The (101) facet of tetragonal As2Fe2K in #139 (3.6 Å thick) was studied in DFT-PBEsol, where its DOS near E_F (about ±0.2 eV) equals 0.621 states/eV per atom and its spin polarisation near the Fermi level equals -72.69 %.
orthorhombic BCoNi3Y in #21 was studied in DFT-PBEsol, where its E_form equals -0.5 eV atom⁻¹.
Within DFT-PBE, the (11-20) facet of rhombohedral ordered In0.5Ga0.5N in #160 (6.8 Å thick) is found to have a specific surface energy of 1.2 J/m^2.
A neutral titanium monovacancy (VTi) (next to 4 C and 2 N) in tetragonal CN3Ti4 in #123 (32 atoms/cell) was studied in LAK, where its DOS near E_F (about ±0.4 eV) equals 0.280 states/eV per atom.
Within DFT-PBEsol, the (010) facet of CrB-type GeY (21.5 Å thick) is found to have a work function of 2.6 eV.
The (110) surface of VPtNi in Pmmm (4.3 Å film) was studied in DFT-PBEsol, where its DOS near E_F (about ±0.2 eV) equals 0.787 states/eV per atom.
Within DFT-r2SCAN, a neutral nitrogen monovacancy (VN) (next to 6 Nb) in trigonal C2N2Nb3Zr in #156 (32 atoms/cell) is found to have a mean outward displacement of first-shell atoms from the defect site of 0.008 angstrom and a displacement d_max of the most displaced host atom of 0.109 angstrom.
Within HSEsol, a freestanding sheet of hexagonal BP in #194 (5-layer stack) is found to have an electron affinity (EA) of 5.2 eV.
The (10-10) surface of AlVC2 in P63mc (14.3 Å film) was studied in DFT-PBEsol, where its specific surface energy equals 1.9 J/m^2.
Within DFT-PBE, As substituting for Sn in SnC in Pnnm (6.25% As) is found to have a DOS near E_F (about ±0.4 eV) of 0.165 states/eV per atom.
Within HSE06@PBE, the (11-20) facet of trigonal ordered Ga0.75Al0.25As in #156 (6.0 Å thick) is found to have an ionisation energy of 5.8 eV.
Within DFT-r2SCAN, a neutral Mo vacancy in Mo in Im-3m (32-atom cell) (remark: doubtful) is found to have a DOS near E_F (about ±0.4 eV) of 0.583 states/eV per atom.
Within rev-vdW-DF2, a freestanding sheet of rhombohedral Bi2GeSe4 in #160 (1 ML) (remark: doubtful) is found to have a work function of 5.1 eV.
Within revPBE, the (100) facet of orthorhombic ordered PtGe0.5Si0.5 in #31 (5.4 Å thick) is found to have a work function of 4.6 eV.
Within DFT-PBE, the (10-10) facet of 2H-CSi (H-passivated thin film, t = 10.7 Å) is found to have an ionisation energy of 4.9 eV.
Within DFT-PBEsol, Pt substituting for Ir (site 1 of 2) in HfTiIr2Si4 in Pm (1 in 8) is found to have a lattice parameter a of 4.682 angstrom, a lattice parameter b of 3.867 angstrom, a cell parameter along the c axis of 6.439 angstrom, an average distance from the impurity site to the 7 nearest atoms of 2.669 angstrom and a ΔV_atom/V_atom of 0.472 %.
Within DFT-r2SCAN, the (11-20) facet of trigonal CGeSi4 in #156 (7.3 Å thick) (remark: doubtful: it includes the strain energy of another functional's geometry) is found to have a specific surface energy of 1.3 J/m^2.
A neutral zirconium-on-cadmium antisite (ZrCd) (site 2 of 2) in rhombohedral ordered CdHf0.5Zr0.5O3 in #146 (30-atom supercell, referenced to the pure elements) was studied in SevenNet-l3i5 (machine-learned potential), where its formation enthalpy equals -3.0 eV.
The (110) facet of Au (17.3 Å thick) was studied in DFT-PBE, where its work function equals 5.0 eV. Measurements on the (110) surface of Au (Fm-3m) find a work function of 5.37 eV (fcc, (110) face).
hexagonal CHf3N2 in #182 was studied in DFT-r2SCAN, where its theoretical E_gap equals 0.0 eV.
The (100) surface of ZrTiSi2 in Pmn21 (5.5 Å film) was studied in DFT-PBE, where its work function equals 3.9 eV.
Within DFT-PBEsol, rhombohedral RuW in #166 is found to have a mean atomic volume of 15 Å³ per atom.
The (001) facet of B20 MnSi in #198 (4.5 Å thick) was studied in DFT-PBE (remark: doubtful: it includes the strain energy of another functional's geometry), where its specific surface energy equals 2.0 J/m^2.
Within DFT-PBE, a neutral beryllium monovacancy (VBe) (8-fold site) in hexagonal Be5Hf in #191 (54 atoms/cell) is found to have a DOS near E_F (about ±0.4 eV) of 0.269 states/eV per atom.